Simulation summary

formula, symmetry, method, result, experiment
CrF₂, P2₁/c, r²SCAN, cohesion energy 4.45 eV per atom, cohesive energy 4.75 eV per atom (heats of formation)
dwornikite (NiSO₄·H₂O), -, BEEF-vdW, K_0 59 GPa, "bulk modulus 63.4 GPa (single crystal, single-crystal XRD in a diamond-anvil cell to 2.3 GPa)"